DFT results

Ti4MoCo3 (space group P4/mmm); TM; calculated band-gap energy 0.00 eV
Ga2Al2N3Sb (space group R3m); MS-B86bl; cell volume per atom 14.3 Å^3/atom
AlNiO3 (space group R3c), on the lattice of TiNiO3; MGGAC; magnetization M 0.20 μB/atom
ScAgSe2 (space group P3m1); MACE-MPA-0 (machine-learned potential); elastic stiffness c44 11.59 GPa; VRH Poisson's ratio 0.368; polycrystalline P-wave velocity 3.842 km/s; polycrystalline transverse sound velocity 1.758 km/s; Debye temperature derived from elastic moduli 203.2 K
cesium rhenium oxide Cs3ReO4 (space group Imm2); MACE-MPA-0+D3(BJ) (machine-learned potential); formation energy -1.78 eV per atom
HgBe4Se2Te3 (space group R3m); SOGGA (remark: doubtful: it includes the strain energy of another functional's geometry); formation energy -0.29 eV per atom
Rb2CuNiCl6 (space group P-3m1); MACE-MPA-0 (machine-learned potential); softest optical mode frequency at q = 0 (negative if unstable) -35.51 cm^-1
CdI2-type NiO2; r²SCAN+rVV10; calculated minimum direct band gap 1.347 eV
potassium bismuth zirconium oxide KBiZr2O6 (space group R3); GGA-PBEsol; compression modulus 112 GPa
BaTaNO2 (space group Imma); r²SCAN; CBM effective mass 0.35 mₑ
potassium silver hydride K3AgH4 (space group Imm2); GGA-PBEsol (remark: without LO-TO splitting); highest Γ-point phonon frequency 1434 cm^-1
rock-salt GaTe (space group Fm-3m); r²SCAN; cell volume per atom 25.2 Å^3/atom; vs measured: GaTe (C2/m): volume 29.94 Å³/atom (diffraction)